## NaBH4 (sodium borohydride) (space group P4_2/nmc)
SCAN results
E_f: -0.40 eV atom⁻¹
measured: NaBH4 (Fm-3m): formation enthalpy -183 kJ/mol, or -0.316 eV/atom (298 K)

## LaV2Al20 (space group Fd-3m)
r2SCAN+D3 results
cell volume per atom: 16.2 Å^3/atom
measured: volume 16.99 Å³/atom (diffraction)

## Tl2S (space group R3)
r2SCAN+D3 results
E_f: -0.43 eV atom⁻¹
measured: Tl2S (anti-CdI2 type): formation enthalpy -97 kJ/mol

## Eu3Fe5O12 (space group Ia-3d)
HSEsol results
cell volume per atom: 11.8 Å^3/atom
measured: volume 12.20 Å³/atom (diffraction)

## sulvanite copper niobium sulfide (space group P-43m)
rev-vdW-DF2 results
E_f: -0.62 eV atom⁻¹

## Cs2HgSn3Se8 (space group P2_12_12_1), based on the r²SCAN-rVV10 crystal structure
r2SCAN0 results
computed smallest valence-to-conduction band separation at the same k-point: 2.73 eV
measured: band gap 1.96 eV (orthorhombic)

## Sr2Si5N8 (space group Pmn21), on the r2SCAN structure
PBE0 results
computed smallest valence-to-conduction band separation at the same k-point: 5.23 eV
measured: optical gap 4.4 eV (approximate, reflection spectrum)

## CsCl-type ScAl
PET-OMATPES (a learned potential that was trained on r2SCAN), at its own relaxed structure and not DFT's results
E_f: -0.47 eV atom⁻¹